## AlBNAs (No. 160), -2% uniaxial strain along [0001]
PBEsol on HSE06 bands+SOC results
isotropically averaged electron mobility μ_e at 300 K: 377.4 cm² V⁻¹ s⁻¹
μ_n (∥ stress, 300 K): 399.1 cm² V⁻¹ s⁻¹
mean transverse electron mobility (⊥ to the loading axis, 300 K): 366.5 cm² V⁻¹ s⁻¹

## TaW2Mo (F-43m)
PET-OMAD-S (machine-learned potential) results
lowest zone-center optical phonon frequency (negative if imaginary): 165.0 cm^-1

## Nb (Im-3m), at 10 GPa
PBEsol results
V/N: 16.6 Å³ per atom
observed: Nb (Im-3m) at ambient pressure: volume 17.98 Å³/atom (diffraction)

## CuTlS2 (I-42d), on the lattice of CuTlSe2
r2SCAN results
average nearest-neighbour interatomic distance: 2.489 Å
⟨d_NN⟩ (S site, 2-fold coordination): 2.413 Å

## MgZnO2 (R-3m)
PBEsol results
K_0: 173 GPa

## CaMg2As2 (No. 164), at 3 GPa
GW (G0W0@PBE) results
theoretical energy band gap: 1.93 eV

## magnesia, +4.5% shear strain between [110] and [001]
rigid-ion Morse (force field) results
energy difference ΔE with respect to the unstrained lattice: 6.333 meV/atom
shear stress τ: 4.735 GPa

## MgAg2Cd (Fm-3m)
PET-OMAD-S (machine-learned potential) results
Voigt–Reuss–Hill shear modulus: 21.81 GPa
E_Hill: 59.99 GPa
elastic tensor component C11: 85.41 GPa
elastic tensor component C12: 77.51 GPa
elastic tensor component C44: 55.21 GPa
Poisson's ratio (Voigt–Reuss–Hill average): 0.375

## NaO3Br (No. 160)
LAK results
reciprocal of the direction-averaged inverse hole effective mass: 0.979 mₑ

## BeNi (No. 221)
PBEsol results
lattice parameter a: 2.584 Å
crystallographic density D_x: 6.516 g/cm³
average nearest-neighbour interatomic distance: 2.238 Å
mean nearest-neighbour (NN) distance of beryllium for a coordination number of 8: 2.238 Å
observed: a = 2.608 Å (CsCl type (B2)), density 6.252 g/cm³ (X-ray density)

## Ga2AlP2As (No. 156)
PBEsol results
remark: without LO-TO splitting
highest Γ-point phonon frequency: 435 cm^-1

## InScN2 (No. 115)
PET-OMat-S (machine-learned potential) results
K_0: 126 GPa

## NaSnAs (P63mc)
PBEsol results
Voigt–Reuss–Hill shear modulus: 17.54 GPa
E_Hill: 43.88 GPa
elastic tensor component C11: 69.38 GPa
elastic tensor component C12: 17.58 GPa
elastic tensor component C13: 16.75 GPa

## Li4SeS (P4/mmm)
PBE results
Li2S–Li2Se mixing energy (Fm-3m endmembers as reference): 6.543 meV/atom

## GaAlN2 (No. 123), -2.4% biaxial strain in the (001) plane
PBEsol on HSE06 bands+SOC results
isotropically averaged electron mobility μ_e at 300 K: 664.0 cm² V⁻¹ s⁻¹
average electron mobility μ_e parallel to the strain plane at 300 K: 640.4 cm² V⁻¹ s⁻¹
μ_n (300 K, normal to strain plane): 711.3 cm² V⁻¹ s⁻¹
observed: Al0.5Ga0.5N (alloy, P63mc): electron mobility 33.6 cm²/(V s) (film, doped, 1.4e+18 carriers per cm³, 295 K, Hall mobility, van der Pauw Hall effect)

## RuMo (No. 166)
RPBE results
V/N: 15.1 Å³ per atom

## cadmium(II) oxide (No. 225), -1.5% biaxial strain in the (111) plane
PBE+D3(BJ) results
lowest zone-center optical phonon frequency (negative if imaginary): 258.1 cm^-1

## NaCl-type lithium iodide
PBEsol results
K_0: 23 GPa
observed: bulk modulus 18.83 GPa (298 K, adiabatic)

## A15 Ta3Au
PET-OMAD-S (machine-learned potential) results
remark: without LO-TO splitting
highest Γ-point phonon frequency: 230 cm^-1

## YGa2 (No. 191), at 2 GPa
PBEsol results
V/N: 19.7 Å³ per atom
observed: YGa2 (P6/mmm) at ambient pressure: volume 21.05 Å³/atom (diffraction)

## O3-NaScO2
SCAN results
reciprocal of the direction-averaged inverse hole effective mass: 1.012 mₑ

## α-boron (No. 166)
PBEsol+D3(BJ) results
reciprocal of the direction-averaged inverse hole effective mass: 0.279 mₑ
observed: B (β-rhombohedral, R-3m): hole mass 1.8 m_e

## copper
MACE-MPA-0 (machine-learned potential) results
polycrystalline longitudinal elastic wave velocity v_l: 4.681 km/s
polycrystalline shear wave velocity: 2.286 km/s
Debye temperature derived from elastic moduli: 333.5 K
observed: longitudinal speed of sound 4700 m/s, or 4.7 km/s (mean value), transverse speed of sound 2325 m/s (298 K, annealed), Debye temperature 343 K (calorimetric, low temperature)

## hexagonal close-packed yttrium, at 4 GPa
PBEsol results
elastic tensor component C13: 34.76 GPa
elastic tensor component C33: 101.4 GPa
elastic tensor component C44: 25.59 GPa
Poisson's ratio (Voigt–Reuss–Hill average): 0.278
polycrystalline longitudinal elastic wave velocity v_l: 4.157 km/s
polycrystalline shear wave velocity: 2.304 km/s
observed: Y (P63/mmc) at ambient pressure: C13 21 GPa, C44 24.31 GPa, transverse speed of sound 2.4 km/s; Y (hcp, P63/mmc) at ambient pressure: Poisson's ratio 0.246; Y (hexagonal, P63/mmc) at ambient pressure: C33 76.9 GPa (single crystal, 298 K, adiabatic); Y (α, P63/mmc) at ambient pressure: longitudinal speed of sound 4280 m/s